DFT results

Mn1 Na2 O8 P2 Pb1 (P3̄m1) by revTPSS -> largest local magnetic moment (spin contribution) 4.485 μ_B
Mn2 S6 Ti1 (C2/m) by PBEsol+DMFT -> calculated band gap 0.00 eV
Co3Ni2AgIn2 (R3m) by PBEsol+DMFT -> largest long-lived d-shell local moment in the paramagnetic state 1.164 μ_B, instantaneous d-shell moment (maximum over sites) 1.665 μ_B, quasiparticle mass renormalization 3.390
Mn2 Sn2 Tm1 (I4/mmm) by DFT-PBEsol -> E_f -0.10 eV per atom
Co1 Ir1 Si2 V2 (P4̄m2) by SevenNet-0 (machine-learned potential) -> K0 182 GPa
Ni3 Pd3 Pt2 (R3m), pressurized to 8 GPa by DFT-PBEsol -> average volume per atom 12.9 Å3/atom
BaSiOSe2 (P212121), on the lattice of SrSiOSe2 by SevenNet-0 (machine-learned potential) -> K0 32 GPa
Hf3TiO8 (Cmmm) by DFT-PBEsol -> calculated band gap 1.68 eV
Ag4 Al1 Sc5 (P4/mmm) by DFT-PBEsol -> calculated band gap 0.00 eV
pyrite-type MnTe₂ by DFT-r2SCAN -> density of states N(E) averaged over approximately EF ± 0.4 eV 0.383 states/eV per atom, largest local magnetic moment (spin contribution) 4.402 μ_B [expt.: ordered moment 5 μB (pyrite, for Mn)]
delafossite LaCuO₂ (R3̄m), under biaxial strain of -0.8% in the (101̄0) plane by DFT-HSE06 -> calculated band gap 3.80 eV
Ca1 Cu2 Ge1 S2 Te2 (P1) by SevenNet-l3i5 (machine-learned potential) -> isotropic shear modulus μ (Hill approximation) 14.13 GPa, isotropic Young's modulus in the Voigt–Reuss–Hill (VRH) scheme 38.27 GPa, polycrystalline Poisson's ratio ν (Hill average) 0.354, longitudinal sound speed in the polycrystalline material 3.643 km s⁻¹, transverse wave speed cT in a polycrystalline solid 1.730 km s⁻¹, Debye temperature derived from elastic moduli 199.3 K
Cs2Cu2HfSe4 (P1) by SCAN+rVV10 (remark: doubtful: it includes the strain energy of another functional's geometry) -> energy relative to the C222 ordering with 100% unlike pairs 112.4 meV/atom
Ni1 Pt1 Si4 (P2₁2₁2) by DFT-r2SCAN -> average volume per atom 14.8 Å3/atom
kesterite-type Cu₂ZnGeTe₄, uniaxial [001] strain of +1.5% by DFT-PBEsol -> average volume per atom 26.8 Å3/atom
Ag3 Ni1 (P6₃/mmc) by DFT-r2SCAN -> ρ_calc 10.20 g/cm^3, average nearest-neighbor distance 2.757 angstrom, unit cell dimension a 5.611 angstrom, unit-cell parameter c 4.564 angstrom, avg. NN distance at the Ni site (12 neighbors) 2.793 angstrom
Bi1 Y1 (Pm3̄m) by SCAN -> E_f -0.77 eV per atom [expt.: Bi1 Y1 (NaCl type, Fm-3m): formation enthalpy -44 kcal/mol]
Hf1 Mn1 O9 Sr3 Ti1 (P3m1) by DFT-r2SCAN (remark: doubtful) -> CBM effective mass 0.76 m0
C₁₀H₁₂N₄O₅S (P1) by r2SCAN+D3(BJ) -> average volume per atom 9.2 Å3/atom [expt.: volume 9.57 Å³/atom (293 K, diffraction)]
Mg2 S3 Ta1 (P3̄m1) by DFT-PBEsol -> calculated band gap 0.00 eV
Cd2 Ga1 Li1 S4 (I4̄), under biaxial strain of +1.5% in the (001) plane by DFT-HSE06 -> ε⊥ (normal to the (001) plane) -1.890 %
Al1 Co3 Ga2 (I4/mmm), 67% unlike-species pairs, I4/mmm ordering by SevenNet-0 (machine-learned potential) -> K0 187 GPa
Fe5Ni6Ga (C2/m) by MACE-MPA-0 (machine-learned potential) -> average volume per atom 11.6 Å3/atom
Hf1 S1 Se1 (C2/m) by rev-vdW-DF2 -> calculated band gap 0.52 eV
hexagonal WO₃ (P6/mmm), +2% equibiaxial strain in (112̄0), other strain components zero by DFT-HSE06 (remark: doubtful) -> directionally averaged hole effective mass (harmonic mean) 1.842 m0
Ag2CuSn2 (I4/mmm) by vdW-DF3-opt1 -> density of states N(E) averaged over approximately EF ± 0.2 eV 0.343 states/eV per atom
C4 Hf5 O1 (Immm) by r2SCAN+D3(BJ)-ATM -> E_f -1.53 eV per atom
Ge2 N2 S1 Sc8 Se3 (C2/m) by DFT-r2SCAN -> calculated band gap 0.00 eV
Ga2 Se2 Te1 (I4₁md), under biaxial strain of -0.75% in the (001) plane by DFT-r2SCAN -> directionally averaged hole effective mass (harmonic mean) 0.465 m0, strain-induced change in total energy 0.818 meV/atom, direction-averaged in-plane stress σip (positive for tension) -0.509 GPa
Ge4 Nb2 Ti1 Zr3 (Amm2) by DFT-r2SCAN -> average volume per atom 18.0 Å3/atom
Zr2PtS6 (P-31m), -1% biaxial strain in the (0001) plane by r2SCAN+D3(BJ) -> absorption edge at α = 10 μm⁻¹ 1.681 eV, spectral reflectance at 589 nm 38.57 %, 589 nm refractive index 3.706, 589 nm extinction coefficient 1.409, 193 nm refractive index 1.869, 193 nm extinction coefficient 1.685
CaCrRh2 (P4/mmm), at 6 GPa by DFT-HSE06 -> calculated band gap 0.00 eV